Computed values

When Zn5S4Se (space group I-4m2) (+2.4% biaxial strain in the (001) plane) is calculated with r2SCAN meta-GGA, the calculated band gap is 2.33 eV.
We ran SevenNet-l3i5+D3(BJ) (machine-learned potential) on monoclinic SbVBr8 (space group P2) and found that its formation energy is -0.84 eV/atom.
We ran PBE+D3(BJ) on monoclinic Cd2Ge2P3Cl3 (space group C2/m) and found that its mean distance from the Ge site to its 4 nearest neighbours is 2.465 Å.
We ran LDA (VWN) on orthorhombic ZrMoTi2Si4 (zirconium molybdenum titanium silicide) (space group Pmmm) and found that its density of states within about 0.2 eV of the Fermi level is 0.560 states/eV per atom.
We ran GFN1-xTB (tight binding) on trigonal SnSi5C6 (space group P3m1) (remark: without LO-TO splitting) and found that its highest zone-center phonon frequency is 866 cm-1.
When monoclinic Sn2GeSiO8 (space group C2/m) is calculated with DFT-LDA, the calculated band gap is 1.46 eV.
When trigonal Te (space group P3_121) is calculated with r2SCAN+D4, the volume is 34.6 Å³/atom. Experiment gives it a volume of 34.00 Å³/atom (diffraction).
We ran r2SCAN meta-GGA on trigonal InGa5As5Sb (space group P3m1) (+2.4% equibiaxial strain in (0001)) and found that its strain normal to the (0001) plane is -0.894 %.